Calculated properties

r2SCAN meta-GGA predicts that L10 TiRh has an atomic volume of 15 A^3/atom. As measured, TiRh (P4/mmm) has a volume of 14.60 Å³/atom (diffraction).
r2SCAN+rVV10 predicts that the (102) surface of CaRuSiH (P4/nmm) has a vacuum work function of 4.1 eV.
VASP (PBE) predicts that TiN-gated HfO2/SiO2 (t_HfO2 = 1.8 nm, t_SiO2 = 0.7 nm, Al ×1 and Zr ×2 in cap plane, VO ×3 in O plane, vacancy ×4 in contact plane, O ×4 in 2nd plane) has a threshold voltage Vth of -0.534 V, a log₁₀ of the gate current density Jg of -0.371 A/cm² and an effective work function of 3.67 eV.
DFT (PBEsol) predicts that AgScSn2S6 (C2/m) has a magnetic moment of 0.0 μB/atom.
r2SCAN meta-GGA gives AgAlGe2O6 (C2/c) a magnetic moment of 0.0 μB/atom.
Our DFT code (r2SCAN) gives Sn in Si(001) at +3% strain under As at Δμ = −0.08 eV a chemical potential at which the surface clears of -0.908 eV, a mean surface stress of 2.01 N/m, a distance in chemical potential to a phase boundary of 0.77 eV and a ΔE_seg of -0.488 eV.
r2SCAN+rVV10 gives Y2CI2 (R-3m) an atomic volume of 27 A^3/atom.
RPBE predicts that the (0001) facet of GdNi3 (R-3m) has an adsorption energy of atomic hydrogen at the GGA-RPBE level of -0.73 eV, an adsorption energy of atomic nitrogen at the GGA-RPBE level of -0.62 eV and a RPBE adsorption energy difference E_ads(H) − E_ads(N) of -0.11 eV.
HSE06 defect energies in mass-action equilibrium predicts that 10^18.3 cm⁻³ Li-doped Cu2O from growth at 630 °C and anion share 0.8 (remark: an upper limit) has a common logarithm of the compensating charge per cubic centimetre of 12.
VASP (PBE+U) gives Sb in GaN a defect level above the VBM of 0.8243 eV, a hole capture barrier ΔEb of 0.306 eV, a log10 hole capture coefficient of -9.67 cm³/s and a PL energy of 2.20 eV.
DFT (PBE) gives the (111) surface of Y3In5 (Cmcm) a vacuum work function of 3.6 eV.
r2SCAN meta-GGA gives SmCo2Ni2Sb (Cmmm) a ρ of 8.80 g/cm^3, a formation energy ΔEcp relative to the most competing phases of 246 meV atom⁻¹ and a total density of states (TDOS) at EF of 0.67 per eV per atom.
r2SCAN meta-GGA predicts that BaSr6O2(O2)5 (C2/m) has a hole self-trapping energy of 0.97 eV and a depth of the hole polaron level of 2.45 eV.
HSE (25% exact exchange, 33% in cubic BN) defect energies in mass action predicts that 10^19.6 cm⁻³ Be-doped BP from growth at 1100 °C and anion share 0 (remark: in holes, at the solubility limit) has a log10 doping limit (cm⁻³) of 18.67.
r2SCAN+rVV10 gives NbOCl2F (P-1) a magnetic moment of 0.0 μB/atom.
r2SCAN meta-GGA gives Y3Zr5C7 (Pmmm) an atomic volume of 15 A^3/atom.
r2SCAN+rVV10 predicts that BaMg2Sb2 (Pnma) has a ρ of 4.55 g/cm^3, a formation energy ΔEcp relative to the most competing phases of 41 meV atom⁻¹ and an energy of cohesion of 3.21 eV per atom. Measurements on BaMg2Sb2 (Al2CaSi2 type, P-3m1) find a density of 4.47 g/cm³ (X-ray density).
r2SCAN meta-GGA predicts that Si in Ge(001) at +1% strain under Bi at Δμ = −0.05 eV has a surface free energy of 0.365 J/m², a chemical potential at which the surface clears of -0.747 eV, a mean surface stress of -0.261 N/m, a distance in chemical potential to a phase boundary of 0.70 eV and a ΔE_seg of 0.0779 eV.
VASP (PBEsol) predicts that 10^16.9 cm⁻³ Zn-doped GaAs from growth at 1000 °C and anion share 0.6 has a log₁₀ of the free-hole density nh in cm⁻³ of 16.97, a common logarithm of the compensating charge per cubic centimetre of 15.18, a log₁₀ of the solubility C_sol in cm⁻³ of 20.89 and a chemical potential excess over saturation of -1.65 eV.
HSE06 level and multiphonon plus radiative capture, with detailed balance predicts that Al22Ga9In5N36:C has a DLTS peak temp. of 735 K.
HSE06 hybrid DFT predicts that Zn2PtCl8 (P-3) has a calculated electronic band gap of 1.5 eV.
VASP (PBEsol with hybrid band edges) predicts that ZnTe, doped with 10^19.25 cm⁻³ As, grown at 1000 °C with anion share 0.35 has a log₁₀ of the free-hole density nh in cm⁻³ of 19.24, a common logarithm of the compensating charge per cubic centimetre of 17.56 and a chemical potential excess over saturation of -0.104 eV.
r2SCAN meta-GGA gives a neutral O vacancy in Ba2FeNbO6 (Fm-3m) (O-rich) a ΔEf of 4.2 eV.
DFT (PBE) predicts that the (001) surface of ZrS (P4/nmm) has a vacuum work function of 3.4 eV.
r2SCAN+rVV10 gives La2ScMgSb2 (P-4m2) a magnetic moment of 0.0 μB/atom.
r2SCAN meta-GGA predicts that Y3Ni2B2N3 (I4/mmm) has a magnetic moment of 0.0 μB/atom.
r2SCAN meta-GGA gives DyOs2AlC (Cmcm) (remark: 4f moments left out) a magnetic moment of 0.0 μB/atom.
r2SCAN meta-GGA gives CsRbNa4O3 (I4mm) a calculated electronic band gap of 2.6 eV.
r2SCAN meta-GGA predicts that RbNbB2O6 (P-1) has a formation energy per atom of -2.7 eV per atom.
r2SCAN meta-GGA gives a H interstitial defect in ScRe2BC (Cmcm) a H binding energy (one added atom) of -0.86 eV, a volume occupied by a single inserted H atom of 2.1 Å^3 and a M_tot(host cell + one H atom) − M_tot(host cell) of 0.00 μB.
RPBE against the same mixture predicts that ZrFeAs (P-62m) (compare: mixture) has a ΔE_RPBE vs. competing-phase mixture of 31 meV atom⁻¹.
PET-MAD, on structures that it relaxed and DFT didn't predicts that the (210) surface of TaRuP (Pnma) (remark: on (210), nearest to Ta) has a MLIP activation barrier Ea for N2 dissociation from the gas phase at MLIP-optimized geometries of 0.92 eV, a dissociation barrier of adsorbed N2 (MLIP, on MLIP-relaxed structures) of 1.64 eV, a transition-state energy for N2 dissociation (MLIP energies and geometries) of 0.92 eV and a co-adsorption energy of neighbouring N2 fragments from a machine-learning interatomic potential at its own optimised geometries of -0.16 eV.